{"compound": "tetragonal Zr2Fe2Ga", "space_group": "P4/mbm", "method": "r2SCAN+SOC", "orbital moment per Zr atom (M ∥ c) [μ_B]": -0.019, "m_orb(Zr) for M ∥ a [μ_B]": -0.015}
{"compound": "Ta3V8Au", "space_group": "P3m1", "system": "197Au Mössbauer spectrum", "method": "r2SCAN", "quadrupole splitting ΔE_Q of Au [mm/s]": 0.29, "main component V_zz of the EFG tensor at Au [×10²¹ V/m²]": 2.69, "Au quadrupolar asymmetry parameter η_Q": 0.00}
{"compound": "orthorhombic CuGaSeS", "space_group": "I212121", "method": "GW (G0W0 from r2SCAN)", "computed smallest direct gap [eV]": 1.75, "computed E_gap with SO coupling [eV]": 1.74, "computed minimum direct band gap with spin-orbit coupling [eV]": 1.74, "measured": "CuGaSeS (I-42d): optical gap 1.92 eV (temperature not clearly stated, probably 77 K, absorption), band gap 2.08 eV (experimental value quoted from Samanta)"}
{"compound": "Cmcm ZrSi2(010) on P4/mmm Ca3BN3(110)", "method": "r2SCAN+rVV10", "remark": "this method failed a lab check: work of separation", "interfacial work of separation [J m⁻²]": 1.86}